1. Cs2MgZnAg2Se4 [C222]: N12 hole mass (harmonic mean over directions) 0.750 m_e, shear modulus (Hill average) 8.20 GPa, Young's modulus (Hill average) 21.30 GPa, highest zone-centre vibration of the computed cell 288.0 cm⁻¹, energy of mixing from CsMgAgSe2 and CsZnAgSe2 in the Cmme structure -0.670 meV/atom, Poisson's ratio (Hill average) 0.299
2. Nb₃Si₅As [C2]: PBEsol formation energy -0.61 eV/atom
3. CO₂ [Pa3̄], P = 4 GPa: HSE06+D3 volume 11.9 Å³/atom; vs experiment: CO2 (Pa-3) at ambient pressure: volume 14.82 Å³/atom (150 K, diffraction)
4. Ba₂CdBi₂ [Cmc2₁]: PBEsol volume 38.4 Å³/atom
5. Mg₂SnGeO₆ [C2/m]: rigid-ion Morse (force field) highest zone-centre vibration of the computed cell 827.9 cm⁻¹
6. α-MgCl2 [R-3m], +5.4% shear strain between [1-100] and [11-20]: optPBE-vdW energy relative to the unstrained cell 5.489 meV/atom, shear stress 1.421 GPa
7. TiPdNiAl [F-43m]: r2SCAN volume 13.8 Å³/atom
8. ZrVAg [P4/nmm]: PET-OMat-S (machine-learned potential) elastic constant C44 26.99 GPa, Poisson's ratio (Hill average) 0.380, longitudinal speed of sound in a polycrystal 4.197 km/s, transverse speed of sound in a polycrystal 1.848 km/s, elastic Debye temperature 236.6 K
9. Ag₂MnZrSe₄ [Fmm2]: HSE06 transverse speed of sound in a polycrystal 1.395 km/s, elastic Debye temperature 155.8 K
10. K₂Ca₂BiAs [P4mm]: rMS-RPBEl (remark: doubtful) hole mass (harmonic mean over directions) 1.777 m_e
11. CuHg₂InSe₄ [I4̄], (001)-plane biaxial strain: -0.5%: SevenNet-0 (machine-learned potential) energy relative to the unstrained cell 0.169 meV/atom, mean in-plane stress, positive in tension -0.194 GPa
12. TiCr₂ [Fd3̄m], +3% biaxial strain parallel to (001), zero out-of-plane strain: PBEsol density of states within about 0.2 eV of the Fermi level 0.566 states/eV per atom, energy relative to the unstrained cell 32.39 meV/atom, mean in-plane stress, positive in tension 12.46 GPa
13. Zn₂Ge₂Bi₃As [C2]: PBEsol bulk modulus 48 GPa
14. Cs₂PuBr₃Cl₃ [P1]: HSE06 theoretical band gap 2.54 eV
15. ordered PbS₀.₂Se₀.₈ [R3m]: r2SCAN mean electron effective mass 0.40 m_e
16. NbNi₃ [Pmmn], (010)-plane biaxial strain: -0.8%: PET-OMat-S (machine-learned potential) energy relative to the unstrained cell 2.016 meV/atom, mean in-plane stress, positive in tension -3.218 GPa
17. Cs₂AgBr [P4/mmm], at the lattice parameters of Cs₂AgI: HSE06 theoretical band gap 0.96 eV
18. NaLi₂Sb [R3m]: TASK (remark: doubtful) hole mass (harmonic mean over directions) 0.432 m_e
19. GaAlS₂Se [Cm], +1% biaxial strain parallel to (100), zero out-of-plane strain: PBEsol energy relative to the unstrained cell 1.072 meV/atom, mean in-plane stress, positive in tension 0.873 GPa
20. MgBeC₄ [Cmmm]: SCAN volume 11.2 Å³/atom
21. TiRhCuSi₂ [I4̄m2]: PBEsol resistivity times mean free path, ρλ (in the basal plane) 19.79 10⁻¹⁶ Ω m², resistivity times mean free path, ρλ (along c) 23.28 10⁻¹⁶ Ω m², Poisson's ratio (Hill average) 0.393
22. Ba₂NiAuAs₂ [P6̄m2]: PBEsol elastic constant C33 88.54 GPa, elastic constant C44 29.44 GPa, Drude plasma energy (mean over directions) 3.024 eV, Drude plasma energy (in the basal plane) 3.697 eV, resistivity times mean free path, ρλ (mean over directions) 30.19 10⁻¹⁶ Ω m², resistivity times mean free path, ρλ (in the basal plane) 20.61 10⁻¹⁶ Ω m²
23. NaCeS2 [R-3m]: HSE03 net magnetic moment 0.25 μB/atom
24. tetragonal CaWO₄: HSE06 lattice constant a 5.263 Å, lattice constant c 11.40 Å, density 6.055 g/cm³, mean distance to the nearest neighbour 1.893 Å, shortest distance from W to its first shell of neighbours 1.780 Å, longest distance from W to its first shell of neighbours 1.780 Å; vs experiment: a = 5.25, c = 11.39 Å (scheelite), density 6.062 g/cm³ (293 K)